{"compound": "KCrO2", "space_group": "R-3m", "method": "Meep, on r²SCAN+U with the gap of HSE06", "wire-grid extinction ratio (ER) at λ = 193 nm [dB]": 17.4, "WGP transmittance at 193 nm [%]": 29}
{"compound": "Ba3O13V4", "space_group": "No. 15", "method": "r²SCANh", "calculated direct gap Eg^dir [eV]": 4.38, "mass per unit volume [g/cc]": 4.07, "energy above the convex hull of competing phases [meV/atom]": 1}
{"compound": "Mg2O3Zn", "space_group": "No. 164", "method": "Boltzmann equation in r²SCAN", "proportion of κL due to wave-like phonon tunnelling at 300 K (Boltzmann equation, r2SCAN) [%]": 3.96, "ratio of largest to smallest principal lattice thermal conductivity at 300 K from the phonon Boltzmann equation at the r²SCAN level": 1.59, "r2SCAN BTE phonon thermal conductivity κph in the direction of poorest heat conduction at 300 K [W m⁻¹ K⁻¹]": 9.01, "mean relative phonon linewidth at 300 K (BTE, r2SCAN) [%]": 1.92, "average lattice thermal conductivity at 300 K (r2SCAN) [W m⁻¹ K⁻¹]": 12.54}
{"compound": "Sc5Si3", "space_group": "P63/mcm", "method": "r2SCAN", "mass per unit volume [g/cc]": 3.27, "energy above the convex hull of competing phases [meV/atom]": -90, "cohesive energy Ec [eV/atom]": 5.08, "N(EF) [per eV per atom]": 0.60, "lab value": "density 3.299 g/cm³ (X-ray)"}
{"compound": "Ga2Ru", "space_group": "No. 70", "system": "temperature: 600, bands: hse06, carriers: holes, doping: 19", "method": "phonons at Γ and the response to a field (r²SCAN+rVV10)", "static dielectric constant used in AMSET": 59.9, "effective polar phonon energy [meV]": 29}
{"compound": "Cu2GeHgSTe3", "space_group": "No. 8", "method": "HSE06", "calculated bandgap energy [eV]": 0.49}
{"compound": "(101)-oriented In2SiTe surface", "space_group": "No. 122", "method": "r²SCAN+rVV10", "remark": "may be polar", "specific surface energy [J m⁻²]": 0.74}
{"compound": "CdWN2", "space_group": "P63/mmc", "system": "temperature: 300, grain: 50", "method": "PBEsol", "relative contribution of four-phonon processes to the scattering of heat-carrying modes at 300 K, from the Boltzmann transport equation with the PBEsol functional [%]": 9.3, "MFP above which phonons contribute half of κL at 300 K from the Boltzmann transport equation with PBEsol [nm]": 102.3}
{"compound": "Lu3S2Se", "space_group": "No. 164", "method": "r2SCAN", "shear modulus [GPa]": 44, "modulus of elasticity [GPa]": 115}
{"compound": "BBaF2GaO3", "space_group": "No. 190", "method": "r2SCAN", "volume per atom [Å³ per atom]": 12.4, "lab value": "BBaF2GaO3 (P63/m): volume 12.54 Å³/atom (diffraction)"}
{"compound": "ScTaRu2", "space_group": "Fm-3m", "method": "PBEsol", "volume per atom [Å³ per atom]": 15.5}
{"compound": "(010)-oriented Bi2MgMnO6 surface", "space_group": "No. 14", "method": "r2SCAN", "specific surface energy [J m⁻²]": 1.01}
{"compound": "GeMnOs", "space_group": "No. 12", "method": "r2SCAN", "shear modulus [GPa]": 82, "modulus of elasticity [GPa]": 214}
{"compound": "NaTi2O4", "space_group": "Pnma", "system": "(201) surface", "method": "r2SCAN", "specific surface energy [J m⁻²]": 1.08}
{"compound": "Sc2SeS2", "space_group": "Immm", "method": "r2SCAN", "bulk modulus [GPa]": 61}
{"compound": "K2Ni3Se4", "space_group": "No. 70", "method": "r²SCAN+rVV10", "ΔEf [eV/atom]": -0.73}
{"compound": "GePt2", "space_group": "No. 139", "method": "Eliashberg theory (on r²SCAN's linear response, with PBEsol's spin-orbit correction)", "Sommerfeld coefficient γ (r2SCAN, SOC-corrected where applicable) [mJ/(mol K²)]": 2.36, "r2SCAN superconducting critical temperature from the anisotropic Eliashberg equations with any spin–orbit coupling (SOC) correction applied [K]": 0.2, "EPC constant λ (r2SCAN, SOC-corrected where applicable)": 0.29, "r2SCAN superconducting transition temperature from isotropic Eliashberg theory including any spin-orbit correction [K]": 0.0, "λ × mean-squared phonon energy [meV²]": 49.9, "logarithmic average phonon frequency ω_log in r2SCAN, including any spin-orbit correction [meV]": 9.0}
{"compound": "BiInO8Ta2", "space_group": "No. 2", "method": "HSE06", "calculated bandgap energy [eV]": 4.46}
{"compound": "holmium stannate pyrochlore", "system": "element: Ho", "method": "r²SCAN, harmonic", "lowest Γ-point optical phonon frequency (r2SCAN, negative if imaginary) [cm⁻¹]": 60, "maximum Γ-point phonon frequency ω_max (r²SCAN, no non-analytic term correction) [cm⁻¹]": 754, "lowest r2SCAN vibrational frequency among modes that double the unit cell (negative for an imaginary mode) [cm⁻¹]": 61, "largest imaginary phonon frequency (r2SCAN, given as negative, 0 if none) [cm⁻¹]": 0, "maximum phonon energy ħω_max (r²SCAN) [cm⁻¹]": 774, "mode-averaged phonon frequency ω_avg from the r2SCAN meta-GGA [cm⁻¹]": 344}
{"compound": "As3Ga5Te3", "space_group": "No. 8", "system": "temperature: 300", "method": "r²SCAN+rVV10", "κL along c at 300 K (r2SCAN-BTE) [W m⁻¹ K⁻¹]": 8.68}
{"compound": "SrO3", "space_group": "Aea2", "system": "(120) surface", "method": "r²SCAN+rVV10", "remark": "may be polar", "specific surface energy [J m⁻²]": 1.03}
{"compound": "corundum-type In2O3", "space_group": "R-3c", "method": "r²SCAN's bands fitted to HSE06's (with spin-orbit coupling)", "bandgap of the input band structure (HSE06 with SOC) [eV]": 2.78}
{"compound": "FeCo3Ge", "space_group": "Cmcm", "method": "r²SCAN+rVV10, with independent particles", "film extinction coefficient at 365 nm": 2.79, "Re(ñ) of the film at 365 nm": 2.43}
{"compound": "Ga4O19Sc4Sr8", "space_group": "No. 8", "method": "r2SCAN", "volume per atom [Å³ per atom]": 14.4}
{"compound": "AsCdInS", "space_group": "No. 160", "method": "HSE06", "calculated bandgap energy [eV]": 0.92}
{"compound": "(10-2)-oriented Bi3FeO7 surface", "space_group": "No. 4", "method": "r²SCAN+U", "specific surface energy [J m⁻²]": 0.45}
{"compound": "Al2HfF6", "space_group": "P-3m1", "method": "HSE06+D3", "magnetic moment per atom [μB/atom]": 0.00}
{"compound": "AgIn2Mg", "space_group": "No. 123", "system": "spin-orbit: if heavy", "method": "r²SCAN with the coupling to phonons", "Sommerfeld coefficient γ (r2SCAN, SOC-corrected where applicable) [mJ/(mol K²)]": 4.79}
{"compound": "Al2Ni6Zr3", "space_group": "No. 229", "method": "r2SCAN", "shear modulus [GPa]": 82, "modulus of elasticity [GPa]": 209}
{"compound": "Ag3Na8", "space_group": "No. 166", "method": "r²SCAN+rVV10", "calculated bandgap energy [eV]": 0.00}
{"compound": "HfO2", "space_group": "Pca21", "method": "r2SCAN", "remark": "without LO-TO splitting", "highest optical phonon frequency at Γ [cm⁻¹]": 741, "lab value": "HfO2 (monoclinic, P21/c): highest zone-centre phonon 774 cm⁻¹ (highest Raman-active mode, Raman spectroscopy)"}
{"compound": "O26Pb11Ta5", "space_group": "No. 12", "method": "r2SCAN", "shear modulus [GPa]": 69, "modulus of elasticity [GPa]": 176}